Computed values

LiIO3 (P63), neutral Li vacancy, 30-atom cell
functional: PBE+D3(BJ)
theoretical largest E$_g$ near the Fermi energy: 3.283 eV
theoretical electronic gap between occupied and empty levels: 0.000 eV
observed: undoped LiIO3 (P63): band gap = 4.37 eV (room-temperature experimental gap)

cubic Al$_3$InP$_4$ (P-43m), neutral In$_\text{P}$, 32-atom supercell
functional: PBE+D3
remark: doubtful: the moment doesn't fit the electron count, so bands are partly filled on this k-mesh
theoretical largest E$_g$ near the Fermi energy: 0.579 eV
theoretical electronic gap between occupied and empty levels: 0.000 eV

defect chalcopyrite mercury thiogallate, Cd$_\text{Hg}$, substituted fraction x = 1/5
functional: r²SCAN
theoretical largest E$_g$ near the Fermi energy: 2.158 eV
theoretical electronic gap between occupied and empty levels: 2.158 eV
observed: undoped HgGa2S4 (I-4): band gap = 2.84 eV (300 K, same data interpreted as direct gap, unpolarized, optical measurements)

rhombohedral carbon (R-3m), P$_\text{C}$, +0.5% equibiaxial strain parallel to (111), P doping level 6.25%
functional: GFN1-xTB (tight binding)
theoretical largest E$_g$ near the Fermi energy: 1.018 eV
theoretical electronic gap between occupied and empty levels: 0.000 eV
observed: undoped C (diamond, Fd-3m): band gap = 5.6 eV (300 K)

orthorhombic Hf$_2$ZrTiO$_8$ (C222), N$_\text{O}$ (next to 1 Hf, 1 Ti and 1 Zr), substituted fraction x = 1/32
functional: HSE06
remark: doubtful
theoretical largest E$_g$ near the Fermi energy: 2.375 eV

rhombohedral Li$_{16}$Nb$_2$N$_8$O (R-3), S$_\text{N}$ (site 1 of 2), substituted fraction x = 1/8
functional: HSE06@PBE
theoretical largest E$_g$ near the Fermi energy: 3.114 eV
theoretical electronic gap between occupied and empty levels: 0.822 eV
total spin magnetic moment of the cell: 1 μB
highest spin moment of any atom: 0.261 μB

monoclinic Sn$_3$SiO$_8$ (C2/m), neutral V$_\text{O}$ (next to 1 Si), 36-atom supercell
functional: PBE
theoretical largest E$_g$ near the Fermi energy: 1.500 eV
theoretical electronic gap between occupied and empty levels: 1.500 eV

In2AlP2As (P3m1), neutral As vacancy, 24-atom cell
functional: HSE06
theoretical largest E$_g$ near the Fermi energy: 0.426 eV
theoretical electronic gap between occupied and empty levels: 0.000 eV

defect chalcopyrite zinc aluminum selenide
functional: r²SCAN
theoretical largest E$_g$ near the Fermi energy: 2.721 eV
theoretical electronic gap between occupied and empty levels: 2.721 eV
observed: band gap = 3.52 eV (13 K, optical energy gap)

Zn2SnGeN4 (Pc)
functional: PBEsol
theoretical largest E$_g$ near the Fermi energy: 0.647 eV
theoretical electronic gap between occupied and empty levels: 0.647 eV

trigonal W$_4$Se$_5$Te$_3$ (P3m1), I$_\text{Te}$ (site 2 of 3), doped with 11.1% iodine
functional: LDA
theoretical largest E$_g$ near the Fermi energy: 0.304 eV
theoretical electronic gap between occupied and empty levels: 0.000 eV

orthorhombic lithium aluminate (Pna2$_1$), Zn$_\text{Li}$, substituted fraction x = 1/8
functional: PBE+D3(BJ)
theoretical largest E$_g$ near the Fermi energy: 4.140 eV
theoretical electronic gap between occupied and empty levels: 0.000 eV

GaAl3B2N6 (Cm), neutral Al interstitial, 36-atom cell
functional: PBE
theoretical largest E$_g$ near the Fermi energy: 1.117 eV
theoretical electronic gap between occupied and empty levels: 0.153 eV

rhombohedral K$_2$ClBr (R-3m), Se$_\text{Cl}$, doped with 25% selenium
functional: WC
theoretical largest E$_g$ near the Fermi energy: 3.513 eV
theoretical electronic gap between occupied and empty levels: 0.000 eV

rhombohedral GeSi$_4$C$_5$ (R3m), neutral V$_\text{Si}$ (site 3 of 4), 40-atom supercell
functional: GFN1-xTB (tight binding)
theoretical largest E$_g$ near the Fermi energy: 1.775 eV
theoretical electronic gap between occupied and empty levels: 0.097 eV

orthorhombic InAlPSb (Pmm2)
functional: PBE+D3(BJ)
theoretical largest E$_g$ near the Fermi energy: 0.417 eV
theoretical electronic gap between occupied and empty levels: 0.417 eV

rhombohedral Ga$_2$SeS (R3m), Cd$_\text{Ga}$ (next to 1 Ga and 3 S), doped with 25% cadmium
functional: PBE+D3(BJ)
theoretical largest E$_g$ near the Fermi energy: 0.304 eV
theoretical electronic gap between occupied and empty levels: 0.000 eV

Ruddlesden–Popper Ba$_3$Zr$_2$O$_7$, neutral V$_\text{O}$ (site 2 of 3), 24-atom supercell
functional: r2SCAN+rVV10
theoretical largest E$_g$ near the Fermi energy: 2.810 eV
theoretical electronic gap between occupied and empty levels: 0.000 eV

orthorhombic Ta$_3$VO$_{10}$ (Amm2), neutral Vac$_\text{Ta}$ (site 3 of 3), 28-atom supercell
functional: r2SCANh
remark: doubtful
theoretical largest E$_g$ near the Fermi energy: 0.637 eV

monoclinic HfTiS$_4$ (Pc)
functional: HSE06
theoretical largest E$_g$ near the Fermi energy: 1.338 eV
theoretical electronic gap between occupied and empty levels: 1.338 eV

HfSSe, neutral Hf vacancy in a sheet, 36-atom cell
functional: WC
theoretical largest E$_g$ near the Fermi energy: 0.746 eV
theoretical electronic gap between occupied and empty levels: 0.053 eV

Ba3SrTa2O9 (P-3m1)
functional: vdW-DF-cx
theoretical largest E$_g$ near the Fermi energy: 3.545 eV
theoretical electronic gap between occupied and empty levels: 3.545 eV

trigonal W$_4$Se$_7$Te (P3m1), P$_\text{Se}$ (site 7 of 7), substituted fraction x = 1/21
functional: r2SCAN+rVV10
theoretical largest E$_g$ near the Fermi energy: 0.202 eV
theoretical electronic gap between occupied and empty levels: 0.000 eV

orthorhombic barium chloride, neutral V$_\text{Ba}$, 24-atom supercell
functional: HSE06@PBE
remark: doubtful
theoretical largest E$_g$ near the Fermi energy: 3.571 eV